DFT results

crystal	symmetry	system	functional	remark	result	measured
tetragonal MnLiAs	P4/nmm	-	revPBE	not the ground state	density of states within about 0.4 eV of the Fermi energy 0.611 states/eV per atom; spin polarization near EF -25.72 %; highest spin moment of any atom 1.734 μB	MnLiAs (tetragonal, antiferromagnetic, P4/nmm): ordered moment = 3.72 μB (for Mn, 1.6 K, neutron powder diffraction)
WMo3Te8	-	two-dimensional structure	DFT (PBE)	-	density of states within about 0.4 eV of the Fermi energy 0.282 states/eV per atom; mixing enthalpy ΔH_mix with respect to MoTe2 and WTe2 in the same 2D structure -0.491 meV/atom	-
HfSi	C2/c	-	r2SCAN meta-GGA	-	density of states within about 0.4 eV of the Fermi energy 0.289 states/eV per atom	-
delafossite PdCoO2	R-3m	Fe substituting for Co, 25% Fe	PW91	-	density of states within about 0.4 eV of the Fermi energy 0.441 states/eV per atom; spin polarization near EF -41.64 %; highest spin moment of any atom 1.015 μB	-
orthorhombic CoMoTi	Ima2	cobalt-site zinc (ZnCo), 1 in every 8 substituted	DFT (PBEsol)	-	density of states within about 0.4 eV of the Fermi energy 1.071 states/eV per atom	-
hexagonal MoTaC2	P-6m2	neutral molybdenum vacancy (VMo), cell size N_atoms = 36	r2SCAN meta-GGA	-	density of states within about 0.4 eV of the Fermi energy 0.423 states/eV per atom	-
tetragonal Y3Si2F	P-4m2	neutral fluorine vacancy (VF), cell size N_atoms = 24	DFT (PBEsol)	-	density of states within about 0.4 eV of the Fermi energy 0.724 states/eV per atom	-
triclinic NbTiS4	P-1	-	PBE+D3(BJ)	-	density of states within about 0.4 eV of the Fermi energy 0.425 states/eV per atom	-
tetragonal Al2InN2As	I-4m2	indium-site zinc (ZnIn), 1 in every 5 substituted	DFT (PBE)	-	density of states within about 0.4 eV of the Fermi energy 0.175 states/eV per atom	-
cubic Laves phase W2Hf	-	hafnium-site scandium (ScHf), 1 in every 8 substituted	DFT (PBEsol)	-	density of states within about 0.4 eV of the Fermi energy 0.497 states/eV per atom	-
monoclinic Mo2Re2S5Se3	Pm	-	BLYP	-	density of states within about 0.4 eV of the Fermi energy 0.426 states/eV per atom	-
HfZrSe2Te2	P3m1	Bi substituting for Te (next to 3 Zr), 12.5% Bi	PBE+D3(BJ)	-	density of states within about 0.4 eV of the Fermi energy 0.329 states/eV per atom	-
monoclinic PtCo2Fe3	P2/m	cobalt-site nickel (NiCo) (14-fold site), with 25% nickel	WC	-	density of states within about 0.4 eV of the Fermi energy 0.885 states/eV per atom; spin polarization near EF -44.40 %; net spin magnetisation per cell 22.61 μB; highest spin moment of any atom 2.804 μB	-
monoclinic Nb4TaHfN6	Pm	neutral tantalum-on-niobium antisite defect (TaNb) (site 1 of 4), cell size N_atoms = 24	r²SCAN+SOC	-	density of states within about 0.4 eV of the Fermi energy 0.269 states/eV per atom	-
AlZr2N MAX phase	-	-	DFT (PBEsol)	-	density of states within about 0.4 eV of the Fermi energy 0.375 states/eV per atom	-
Co2PdNi4	C2/m	-	r2SCAN meta-GGA	-	density of states within about 0.4 eV of the Fermi energy 1.134 states/eV per atom; spin polarization near EF -73.59 %; highest spin moment of any atom 2.006 μB	-